Computed values

1. AlB2-type LuB$_2$ (P6/mmm): DFT (LDA) volume 10.7 Å³ per atom [lab value: volume = 11.26 Å³/atom (diffraction)]